crystal	symmetry	theory	remark	result	expt.
monoclinic lead hafnate	C2/m	BLYP	-	volume per atom 16 Å3/atom	PbHfO3 (Pbam): volume = 14.10 Å³/atom (100 K, diffraction)
In5AlN4As2	P3m1	DFT (PBEsol)	without LO-TO splitting	ω_max(Γ) 680 cm-1	-